Simulation summary

With LDA (VWN), we obtain for Hf₃Zn₂Ga (P-3m1) a density of states within about 0.2 eV of the Fermi level of 0.693 states/eV per atom.
With HISS, we obtain for Ti6In2O (P-3m1) (remark: doubtful: the cell is unstable against strain in DFT) a bulk modulus of 143 GPa.
Calculations on TaNbWC2 (P2/m) with PET-MAD-S 1.6 (machine-learned potential) yield a volume of 12.4 Å³/atom.
Calculations on Mo₄Al₃ (P6/mmm) with HSE06 yield a volume of 14.7 Å³/atom.
With r2SCAN+D3(BJ), we obtain for HfTiSe₂Te₂ (Pm) ((100) plane strained biaxially by +1.5%) a lowest optical phonon at the zone centre (negative if imaginary) of 73.31 cm⁻¹.
Calculations on ZrSnSSe₃ (P3m1) (at p = 1 GPa) with PET-MAD-S 1.6+D3(BJ) (machine-learned potential) yield a lowest optical phonon at the zone centre (negative if imaginary) of 28.00 cm⁻¹.
With HSE06, we obtain for Ba₃MoO₆ (R-3) a formation energy of -2.56 eV/atom.
With PET-OMAD-S (machine-learned potential), we obtain for palladium diantimonide (Pnnm) (uniaxially strained by -1.2% along [010]) a volume of 23.3 Å³/atom. In experiments on unstrained PdSb2 (Pa-3), the volume is 22.51 Å³/atom (diffraction).